Calculated properties

According to DFT (PBEsol), C2 Cr1 Mo1 V1 W1 (space group P4mm) (using the NbMoVCrC2 cell parameters) (remark: without LO-TO splitting) has a maximum zone-center phonon frequency (no LO-TO splitting) of 697 cm-1.

According to GAM, CrSi2 (space group Fddd) (+1% biaxial strain in the (001) plane) (remark: without LO-TO splitting) has a maximum zone-center phonon frequency (no LO-TO splitting) of 570 cm-1. As measured, unstrained CrSi2 (P6422) has a highest zone-centre phonon of 456 cm⁻¹ (single crystal, 295 K, circularly polarised Raman).

At the rVV10 level, Hf3Pt2SSe9 (space group P3m1) (on the lattice of Hf3Zr2SSe9) (remark: without LO-TO splitting) shows a maximum zone-center phonon frequency (no LO-TO splitting) of 282 cm-1.

According to HISS, Ge2 La1 Pd1 Si1 (space group I4mm) (remark: without LO-TO splitting) has a maximum zone-center phonon frequency (no LO-TO splitting) of 334 cm-1.